compound  symmetry  system  theory  result  expt.
ZnBeTe2  I-42d  temperature: 300  r2SCAN+rVV10  lattice thermal conductivity κL in the c direction at room temperature from the phonon BTE with the r2SCAN functional 15.88 W/(m·K)  -
hexagonal Y2O3  P-3m1  temperature: 300  r²SCAN  lattice thermal conductivity κL in the c direction at room temperature from the phonon BTE with the r2SCAN functional 5.70 W/(m·K)  Y2O3 (Ia-3): thermal conductivity = 12.8 W/(m K) (295 K)
Mg3ZnTe4  I-42m  temperature: 300  r2SCAN+rVV10  lattice thermal conductivity κL in the c direction at room temperature from the phonon BTE with the r2SCAN functional 10.77 W/(m·K)  -
ZnIn2SnP4  I-4  temperature: 300  r²SCAN  lattice thermal conductivity κL in the c direction at room temperature from the phonon BTE with the r2SCAN functional 38.22 W/(m·K)  -
Cu4TiTe4  P-43m  temperature: 300  r²SCAN  lattice thermal conductivity κL in the c direction at room temperature from the phonon BTE with the r2SCAN functional 5.03 W/(m·K)  -
CdBe2Se3  Cmc2_1  temperature: 300  r2SCAN+rVV10  lattice thermal conductivity κL in the c direction at room temperature from the phonon BTE with the r2SCAN functional 12.32 W/(m·K)  -
dolomite CaMg(CO3)2  R-3  temperature: 300  r²SCAN  lattice thermal conductivity κL in the c direction at room temperature from the phonon BTE with the r2SCAN functional 6.26 W/(m·K)  thermal conductivity = 4.3 W/(m K) (dolomite, single crystal, along c, 298 K)
PbZrO4  P2/c  temperature: 300  r²SCAN  lattice thermal conductivity κL in the c direction at room temperature from the phonon BTE with the r2SCAN functional 10.27 W/(m·K); lattice thermal conductivity enhancement on isotopic purification at room temperature (r2SCAN) 0.44 %  -